Task: estimate the PBE result for rhombohedral Hf2ZrN2 [R-3m] ((10-10) plane strained biaxially by -2.4%).
Answer: electronic density of states near the Fermi level (within about 0.2 eV) 0.378 states/eV per atom, strain energy per atom 23.73 meV atom⁻¹ and mean in-plane stress σ∥ (positive = tensile) -11.33 GPa

Task: estimate the rVV10 result for Hf3TaSe7Te [P3m1].
Answer: atomic volume 25.6 Å³ per atom

Q: What does rev-vdW-DF2 give for hexagonal BiTaTe4 [P-6m2]?
A: The atomic volume is 30.0 Å³ per atom.

Q: What does EAM (force field) give for PdPtNi6 [Pmm2]?
A: The G_Hill is 59.86 GPa and the E_VRH is 161.8 GPa.

Q: What does mBJ give for phenacite-type Ge3N4 (initial space group P63/m)?
A: The theoretical direct gap Eg,dir is 3.148 eV.

Q: What does LDA give for Sb2Ga3As5 [Cm] (remark: doubtful: the cells may differ in a second way, such as a distortion that only some of them made, so their differences needn't come from the stated change)?
A: The atomic volume is 23.9 Å³ per atom.

Task: estimate the HSE06@PBE result for vacancy-ordered double perovskite Cs2GeCl6 [Fm-3m].
Answer: theoretical direct gap Eg,dir 3.451 eV

Task: estimate the r²SCAN result for Ti2NbVO8 [Pmmm].
Answer: electronic density of states near the Fermi level (within about 0.4 eV) 0.310 states/eV per atom, spin polarisation near the Fermi level 65.58 % and max. atomic spin moment ms 1.483 Bohr magnetons

Task: estimate the PET-OMat-S (machine-learned potential) result for Lu2Ni3Si5 [Ibam].
Answer: enthalpy of formation -0.75 eV atom⁻¹

Q: What does PBEsol give for trigonal Ta4WVC6 [P3m1] (-3.6% biaxial strain parallel to (0001), zero out-of-plane strain)?
A: The electronic density of states near the Fermi level (within about 0.4 eV) is 0.353 states/eV per atom.

Q: What does PBE give for hexagonal InAlO3 [P63/mmc] ((0001) plane strained biaxially by -1.5%)?
A: The theoretical direct gap Eg,dir is 2.849 eV.

Q: What does HSE06@PBE give for triclinic GaTaO4 [P1]?
A: The theoretical band gap Eg is 5.89 eV.
Experiment gives GaTaO4 (P2/c) a band gap of 4.61 eV (powder, diffuse reflectance).

Q: What does LDA give for a sheet of InS (+1.5% uniaxial strain in its plane, at right angles to a shortest lattice vector, other dimensions held)?
A: The IP is 6.55 eV.

Q: What does LDA give for cubic Ta [Im-3m]?
A: The atomic volume is 17.3 Å³ per atom.
In experiments on Ta (Im-3m), the volume is 18.06 Å³/atom (diffraction).

Task: estimate the PBE result for hexagonal Y2VN2O2 [P-6m2] (external pressure of 2.5 GPa).
Answer: magnetization M 0.10 μ_B/atom

Q: What does GW (G0W0 from PBE) give for tetragonal NaYGe2O6 [P4/mmm] (external pressure of 4 GPa)?
A: The theoretical direct gap Eg,dir is 4.275 eV.